monoclinic Al1 Ga3 N3 Sb1 (#8) (-1.2% (001) biaxial strain) was studied in DFT (r2SCAN), where its longest distance from Sb to its first shell of neighbours equals 2.473 Å and its strain normal to the (001) plane equals 1.513 %. Within WC, tetragonal Ag1 B1 O4 Zn2 (#121) is found to have a lowest optical phonon at the zone centre (negative if imaginary) of 69.89 cm⁻¹. Within PET-OMAD-S (machine-learned potential), orthorhombic ordered Sc0.25Ga0.25Al0.5N (#65) (remark: without LO-TO splitting) is found to have a highest zone-center phonon of 736 cm-1. Within DD-r2SCANH, Sr3Sn2O7 (Cmmm) (on the lattice of Ba3Sn2O7) is found to have a calculated smallest direct gap of 4.838 eV. Within hybrid DFT (HSE06), CuPt-ordered Ga0.5Al0.5As (at a pressure of 1.5 GPa) is found to have a calculated smallest direct gap of 1.874 eV. SrCu2GaSn (Imm2) (on the lattice of SrAg2GaSn) was studied in DFT (PBEsol) (remark: without LO-TO splitting), where its highest zone-center phonon equals 157 cm-1. tetragonal As1 La1 Pd1 (#109) was studied in SCAN+rVV10, where its density of states within about 0.2 eV of the Fermi level equals 0.397 states/eV per atom. orthorhombic C1 Si1 (#65) (at a pressure of 6 GPa) was studied in rev-vdW-DF2, where its volume equals 13.8 Å³/atom. Experiment gives C1 Si1 (27-layer polytype, R3m) at ambient pressure a volume of 10.34 Å³/atom (diffraction). rhombohedral As2 B5 P2 Sb1 (#160) was studied in MACE-MPA-0 (machine-learned potential), where its elastic constant C44 equals 58.87 GPa, its Poisson's ratio (Hill average) equals 0.303, its Vickers hardness (empirical estimate) equals 10.33 GPa, its longitudinal speed of sound in a polycrystal equals 7.219 km/s, its transverse speed of sound in a polycrystal equals 3.837 km/s and its elastic Debye temperature equals 531.5 K. monoclinic ordered CaHf0.5Zr0.5P2 (#10) was studied in DFT (r2SCAN), where its density of states within about 0.4 eV of the Fermi level equals 0.123 states/eV per atom and its highest zone-centre vibration of the computed cell equals 335.4 cm⁻¹. Within PET-OMat-S (machine-learned potential), tetragonal Ga2 La1 Lu1 Zr1 (#119) (at a pressure of 2 GPa) is found to have a lowest optical phonon at the zone centre (negative if imaginary) of 63.02 cm⁻¹. monoclinic Ge3 Se6 Sn2 (#5) was studied in MACE-MPA-0 (machine-learned potential), where its volume equals 26.1 Å³/atom. Within HSE03, Sr2Mg2Zn2Si3Ge (C2) is found to have a volume of 21.2 Å³/atom. Within DFT (r2SCAN), monoclinic C4 Ca3 Co1 (#12) (+0.5% (100) biaxial strain) is found to have a density of states within about 0.2 eV of the Fermi level of 0.301 states/eV per atom, an energy relative to the unstrained cell of 0.215 meV/atom and a mean in-plane stress, positive in tension of 0.413 GPa. Y3InSc4Te4 (I4mm) was studied in DFT (LDA) (remark: doubtful: it includes the strain energy of another functional's geometry), where its energy of mixing from YScTe and InScTe in the P4/nmm structure equals 46.80 meV/atom. Within HSE06+BSE, cubic Al1 B3 N4 (#215) (+3% [111] uniaxial strain) is found to have a refractive index at 589 nm with excitons of 2.158. Within hybrid DFT (HSE06), hexagonal In1 Pd6 Sb1 (#187) is found to have a density of states within about 0.2 eV of the Fermi level of 0.290 states/eV per atom. Within DFT (r2SCAN), tetragonal In1 Ni2 Zn1 (#123) is found to have a transverse speed of sound in a polycrystal of 2.322 km/s and an elastic Debye temperature of 327.1 K. Within hybrid DFT (HSE06), monoclinic ordered Ba1.5Sr0.5SiS4 (#5) is found to have a bulk modulus of 32 GPa. rhombohedral ordered Cd0.5Zn0.5S0.5Se0.5 (#160) was studied in DFT (r2SCAN) (remark: without LO-TO splitting), where its highest zone-center phonon equals 331 cm-1. ScZrBi (P4/nmm) was studied in DFT (PBEsol), where its bulk modulus equals 84 GPa. Within PBEsol+D3(BJ), wurtzite CdSe (P63mc) (-1% biaxial strain in the (11-20) plane) is found to have a calculated band gap of 0.60 eV. Experiment gives unstrained CdSe (P63mc) a band gap of 1.7 eV (bulk). Within BEEF-vdW, Ti2Pd2LiAg (Amm2) is found to have a volume of 16.1 Å³/atom. Within hybrid DFT (HSE06), tetragonal Li1 O4 Rb2 Tc1 (#82) is found to have a calculated smallest direct gap of 2.066 eV.